Computed values

[r²SCAN] cubic BaCuAs (space group P2_13, #198), (001) surface, film thickness 16.5 Å: ionisation energy = 2.86 eV
[TASK] orthorhombic Sr3In2P4 (space group Pnnm, #58), (001) surface, film thickness 4.3 Å: ionisation energy = 3.69 eV
[LDA] tetragonal CaFAt (space group P4/nmm, #129), nanosheet, 2L: ionisation energy = 6.12 eV
[HSE] trigonal SrAlSiH (space group P3m1, #156), (11-20) surface, film thickness 8.4 Å: ionisation energy = 4.31 eV
[HSE] monoclinic Pb4SnSe5 (space group C2/m, #12), (100) surface, film thickness 12.4 Å: ionisation energy = 4.82 eV
[BEEF-vdW] rhombohedral magnesium nitride (space group R-3c, #167), (11-20) surface, film thickness 8.1 Å: ionisation energy = 3.19 eV
[LDA] monoclinic Tl2HfSe3 (space group P2_1/m, #11), (010) surface, film thickness 5.9 Å: ionisation energy = 5.36 eV
[LDA] monoclinic aluminum telluride (space group Cc, #9), (010) surface, film thickness 12.7 Å: ionisation energy = 5.00 eV
[HSE] CdHgS2, (100)-oriented film, roughly 10 Å in thickness, corresponding to a {110} face of the cubic parent: ionisation energy = 6.27 eV
[optB86b-vdW] ZrSn4S10, nanosheet: ionisation energy = 6.76 eV
[GGA-PBEsol] orthorhombic cadmium telluride (space group Pbca, #61), (110) surface, film thickness 9.0 Å: ionisation energy = 5.55 eV [lab value: CdTe (F-43m): ionisation energy 5.8 eV ((110) face)]
[HSE] MgCd2HgTe4, (11-20)-oriented film, ≈9 Å thick, Te → S substitution at the outermost Te sites: ionisation energy = 5.92 eV